## NiLi2O2 in Immm
DFT (PBEsol) results
lattice parameter a: 2.763 Å
unit-cell parameter b: 3.791 Å
cell length c: 8.742 Å
D_calc: 3.793 g/cc
mean distance to the closest neighbouring atom: 1.896 Å
observed: a = 2.779, b = 3.743, c = 9.026 Å (diffraction, on the paper's own axes)

## TiAsCl in P3m1, +0.5% biaxial strain in the (0001) plane
PBE+D3(BJ) results
lattice parameter a: 3.474 Å
cell length c: 5.902 Å
D_calc: 4.260 g/cc
mean distance to the closest neighbouring atom: 2.504 Å
shortest As–neighbor distance in the first coordination shell: 2.477 Å
first-shell As bond distance (max.): 2.477 Å